* tetragonal PdY$_5$Te$_4$ (No. 87): PET-MAD-S 1.6 (machine-learned potential) elastic stiffness coefficient c$_{44}$ 17.12 GPa, Hill-averaged Poisson ratio 0.270, polycrystalline P-wave velocity 3.624 km s⁻¹, transverse wave speed c$_T$ in a polycrystalline solid 2.034 km s⁻¹, θ$_D$ from elastic constants 218.8 K
* rhombohedral Zn$_6$Hg$_2$S$_5$Se$_3$ (No. 160), $\mathrm{Se_{S}}^{×}$ defect (site 1 of 5), 48-atom cell: HSE06 computed maximum gap around the Fermi energy 0.881 eV, computed gap between the highest occupied and lowest unoccupied levels 0.881 eV
* (10$\bar{1}$0)-oriented trigonal HfMnSb$_2$ surface (No. 164), 3.4 Å film: PBEsol workfunction 4.58 eV
* RaF2 (Fm-3m), (110) surface, 9.0 Å film: r2SCAN ionization potential 6.58 eV
* monoclinic Pt$_6$Rh$_3$CoLa$_2$ (No. 12): PBEsol (remark: not the ground state) Hill-averaged Poisson ratio 0.312, polycrystalline P-wave velocity 4.574 km s⁻¹, transverse wave speed c$_T$ in a polycrystalline solid 2.392 km s⁻¹, θ$_D$ from elastic constants 307.2 K
* cubic Y$_3$LaPo$_4$ (No. 221): PBEsol (remark: doubtful: the cell and its end members may not have kept one structure) ΔH$_{mix}$ relative to LaPo (Fm$\bar{3}$m) and YPo (Fm$\bar{3}$m) 20.21 meV/atom
* tetragonal Al$_2$AuZr$_2$ (No. 127): rVV10 (remark: doubtful: it includes the strain energy of another functional's geometry) ΔH$_f$ -0.56 eV per atom
* monoclinic TiLu$_2$MgO$_6$ (No. 14): r2SCAN atomic volume 10.9 Å³/atom
* (11$\bar{2}$0)-oriented rhombohedral ordered In$_{0.25}$Al$_{0.75}$Sb surface (No. 160), 6.6 Å film: r2SCAN ionization potential 5.08 eV
* tetragonal Al$_9$NbTi$_2$ (No. 139), vanadium substitutional on Ti, 1 in 8: r2SCAN N(E) within ~0.4 eV of E$_F$ 0.325 states/eV per atom
* tetragonal VW$_2$Ta$_2$C$_5$ (No. 139): PET-OMAD-S (machine-learned potential) ΔH$_f$ -0.29 eV per atom
* orthorhombic TiOCl (titanium(III) oxide chloride) (No. 59): r2SCAN+D3(BJ) atomic volume 16.0 Å³/atom; vs experiment: volume = 17.06 Å³/atom (diffraction)